Comparing methods with experiment: thermal expansion at 300 K

kagome-staircase Ni3V2O8
- calculated, r2SCAN+U: 7.1 10⁻⁶/K
- measured: 8 10⁻⁶/K (295 K)

MAX-phase Cr2AlC
- calculated, r²SCAN: 9.4 10⁻⁶/K
- calculated, r2SCAN, quasi-harmonic to first order: 9.3 10⁻⁶/K
- calculated, PBEsol, quasi-harmonic to first order: 7.4 10⁻⁶/K
- calculated, a learned potential, quasi-harmonic to first order, on a structure that the potential relaxed and DFT didn't: 8 10⁻⁶/K
- calculated, PBEsol: 7.6 10⁻⁶/K
- measured: 13.3 10⁻⁶/K (211 MAX phase, polycrystal, dilatometry)
- measured: 13 10⁻⁶/K (211 MAX phase, polycrystal, dilatometry)

ε-ZrH2 (I4/mmm)
- calculated, PBEsol: 5.323 10⁻⁶/K
- calculated, PET-OMAD-S (machine-learned potential): 11.16 10⁻⁶/K
- calculated, PBEsol, fully quasi-harmonic: 6.3 10⁻⁶/K
- calculated, r²SCAN: 5.626 10⁻⁶/K
- calculated, PBE: 5.853 10⁻⁶/K
- calculated, PBEsol, quasi-harmonic to first order: 6.2 10⁻⁶/K
- measured: 9.3 10⁻⁶/K (polycrystal, 297 to 573 K, X-ray diffraction)

cubic KTaO3
- calculated, PET-OMAD-S (machine-learned potential): 6.814 10⁻⁶/K
- calculated, PBEsol: 6.35 10⁻⁶/K
- measured: 6.7 10⁻⁶/K (cubic perovskite, single crystal)

orthorhombic PbCl2
- calculated, PBEsol: 25.82 10⁻⁶/K
- calculated, r²SCAN: 27.57 10⁻⁶/K
- calculated, PET-OMAD-S (machine-learned potential): 24.19 10⁻⁶/K
- measured: 31 10⁻⁶/K (293 to 393 K)

BaY2O4 (Pnma)
- calculated, r2SCAN, quasi-harmonic to first order: 9.6 10⁻⁶/K
- calculated, r²SCAN: 9.6 10⁻⁶/K
- measured: 10.8 10⁻⁶/K (298 to 1273 K)

wulfenite (PbMoO4) (I41/a)
- calculated, PET-OMAD-S (machine-learned potential): 16.31 10⁻⁶/K
- calculated, PBEsol, quasi-harmonic to first order: 17.6 10⁻⁶/K
- calculated, PBEsol: 15.78 10⁻⁶/K
- measured: 18.7 10⁻⁶/K (powder, 298 to 1173 K, high-temperature X-ray diffraction)

L12 ScAl3 (Pm-3m)
- calculated, PET-OMAD-S (machine-learned potential): 14.91 10⁻⁶/K
- calculated, PBEsol, fully quasi-harmonic: 13.7 10⁻⁶/K
- calculated, PBEsol: 12.49 10⁻⁶/K
- calculated, r²SCAN: 12.3 10⁻⁶/K
- calculated, PBEsol, quasi-harmonic to first order: 13 10⁻⁶/K
- calculated, PBE: 13.37 10⁻⁶/K
- measured: 16 10⁻⁶/K (polycrystal, 298 to 1173 K, push-rod dilatometry)

Cu3Sn (Pmmn)
- calculated, a learned potential, quasi-harmonic to first order, on a structure that the potential relaxed and DFT didn't: 18.2 10⁻⁶/K
- measured: 19 10⁻⁶/K (polycrystal, 293 K, push-rod dilatometry from -50 to 200 C)

cuprite (Cu2O)
- calculated, r²SCAN: -0.7 10⁻⁶/K
- measured: 0.23 10⁻⁶/K (283 K)
- measured: 4.3 10⁻⁶/K (293 to 1023 K)
- measured: 0.93 10⁻⁶/K (cuprite, 313 K)

scheelite-type SrMoO4 (I41/a)
- calculated, r2SCAN, quasi-harmonic to first order: 12.2 10⁻⁶/K
- calculated, PBEsol: 12.54 10⁻⁶/K
- calculated, r²SCAN: 12.04 10⁻⁶/K
- calculated, first-order quasi-harmonic phonons in HSE06 (with r2SCAN's k-mesh correction): 14.2 10⁻⁶/K
- calculated, PET-OMAD-S (machine-learned potential): 12.6 10⁻⁶/K
- calculated, fully quasi-harmonic phonons in HSE06 (with r2SCAN's k-mesh correction): 15.4 10⁻⁶/K
- measured: 11.5 10⁻⁶/K (powder, 298 to 1273 K, high-temperature X-ray diffraction)

Bi2O2Se (I4/mmm)
- calculated, PBEsol: 16.54 10⁻⁶/K
- measured: 28.2 10⁻⁶/K (along c, 298 to 398 K, X-ray diffraction)

alpha-Zn3V2O8
- calculated, r2SCAN, quasi-harmonic to first order: 10.5 10⁻⁶/K
- calculated, r²SCAN: 11.2 10⁻⁶/K
- measured: 18.1 10⁻⁶/K (298 to 873 K, mean coefficient)

MgTi2O5 (Cmcm)
- calculated, a learned potential, quasi-harmonic to first order, on a structure that the potential relaxed and DFT didn't: 6.6 10⁻⁶/K
- calculated, PET-OMat, quasi-harmonic to first order, on a structure that the potential relaxed and DFT didn't, by a learned potential: 9 10⁻⁶/K
- measured: 10.2 10⁻⁶/K (pseudobrookite, 298 to 873 K, in situ neutron powder diffraction)
- measured: 10 10⁻⁶/K (polycrystal, 99.9% dense, 323 to 1273 K, thermomechanical analysis)
- measured: 8.22 10⁻⁶/K (298 to 773 K)

zinc-blende InSb (F-43m)
- calculated, r²SCAN: 5.991 10⁻⁶/K
- calculated, PET-OMAD-S (machine-learned potential): 0.214 10⁻⁶/K
- calculated, r2SCAN+rVV10: 5 10⁻⁶/K
- calculated, PBEsol: 5.277 10⁻⁶/K
- measured: 4.89 10⁻⁶/K (270 K)
- measured: 4.7 10⁻⁶/K (sphalerite, 300 K)
- measured: 4.9 10⁻⁶/K (293 to 333 K)

hcp Ru
- calculated, r²SCAN: 6.036 10⁻⁶/K
- calculated, PET-OMAD-S (machine-learned potential): 5.767 10⁻⁶/K
- calculated, LDA: 5.533 10⁻⁶/K
- calculated, PBEsol: 5.825 10⁻⁶/K
- measured: 6.4 10⁻⁶/K (polycrystal, 298 K, CRC Handbook value)